Calculated properties

InSe (I4/mcm, tetragonal); PBEsol; mean atomic volume: 26.5 Å3/atom
SrMn2BiO6 (I4mm, tetragonal), [100] axis strained by -3.6%, remaining dimensions unchanged; PBEsol; average DOS within approximately ±0.2 eV of the Fermi level: 0.152 states/eV per atom; electron spin polarization in an energy window around E_F: 53.61 %; highest spin moment of any atom: 2.741 μB; E_strain: 14.33 meV per atom; longitudinal stress in uniaxial tension (+) or compression (−): -11.69 GPa
Mn2NiO3 (P-3m1), -0.8% uniaxial strain along [0001]; PBE (remark: doubtful); average DOS within approximately ±0.2 eV of the Fermi level: 1.012 states/eV per atom; electron spin polarization in an energy window around E_F: -28.08 %
h-BN (P6_3/mmc, hexagonal); non-SCC DFTB+LJ (tight binding); theoretical minimum direct energy gap: 3.411 eV [measured: BN (hexagonal layered, P63/mmc): smallest direct gap 6.36 eV (film, 300 K, photocurrent excitation spectroscopy)]
TaNiGeSi (Pm, monoclinic); PET-OMat-S (machine-learned potential) (remark: without LO-TO splitting); highest phonon wavenumber at q = 0 (without LO–TO splitting): 370 cm⁻¹
SnPtS3Se (P3m1), +1.6% biaxial strain in the (0001) plane; optB88-vdW; theoretical minimum direct energy gap: 1.093 eV
layered LiCoO2; GW (G0W0 from PBE); theoretical minimum direct energy gap: 1.878 eV
CuTaO3 (Cmcm, orthorhombic); PW91 (remark: doubtful: it relaxed to a cell whose proportions differ from the given one's by over 8%); mean atomic volume: 15.5 Å3/atom
ordered GaSe0.875S0.125 (Pm, monoclinic); r²SCAN+D3(BJ); mean atomic volume: 24.1 Å3/atom
ordered Ta0.4Nb0.6N (C2/m, monoclinic), at p = 2 GPa; r²SCAN; mean atomic volume: 10.7 Å3/atom
Zn2As2O7 (C2/m, monoclinic); PBE; CBM effective mass: 0.27 m₀
ordered Ba0.5Sr0.5NbO3 (P4/mmm, tetragonal); SevenNet-l3i5 (machine-learned potential) (remark: without LO-TO splitting); highest phonon wavenumber at q = 0 (without LO–TO splitting): 554 cm⁻¹
ZnAl2SiO6 (P-3m1, trigonal), at p = 3 GPa; LDA; hole effective mass (harmonic mean over directions): 1.365 m₀
Al2SeS (R3m), at 3 GPa; PBE+D3(BJ); volume change: -7.180 %
Ba2TaSnO6 (P4/mmm, tetragonal); PBEsol; length of lattice vector a: 4.148 Å; lattice parameter c: 8.430 Å; density: 7.673 g/cc; mean NN distance: 2.209 Å; minimum first-shell distance around Ta: 1.955 Å; maximum first-shell Ta–neighbour separation r_max: 2.074 Å
SnSe2, sheet; r²SCAN; ionization potential: 6.36 eV
Ca2CdSnCl8 (P4mm), at 3 GPa; PBE+D3(BJ); volume change: -8.810 %
LiF (Fm-3m); HSE06@PBE; theoretical bandgap: 11.62 eV [measured: band gap 13.6 eV (direct)]
SiO2 (Fd-3m), +1% biaxial strain in the (110) plane; non-SCC DFTB (tight binding); mean atomic volume: 16.4 Å3/atom [measured: unstrained SiO2 (Fd-3m): volume 15.04 Å³/atom (diffraction)]
ordered Hf0.375Zr0.625N (P-6m2, hexagonal), 12% unlike-species pairs, P-6m2 ordering; PBEsol; average DOS within approximately ±0.4 eV of the Fermi level: 0.258 states/eV per atom
KNaGeAs2 (Ima2); WC (remark: doubtful); hole effective mass (harmonic mean over directions): 1.211 m₀
Mo4CoPtNi2 (P4/mmm, tetragonal); WC; magnetization M: 0.13 μB/atom
MoSeTe, sheet, biaxially strained in plane by +4.8%; PBE; E_strain: 50.49 meV per atom; average in-plane stress (tensile positive): 4.639 N/m
HfGeSi4N8 (I-4, tetragonal), +0.5% axial strain in the [001] direction; PBEsol; CBM effective mass: 0.51 m₀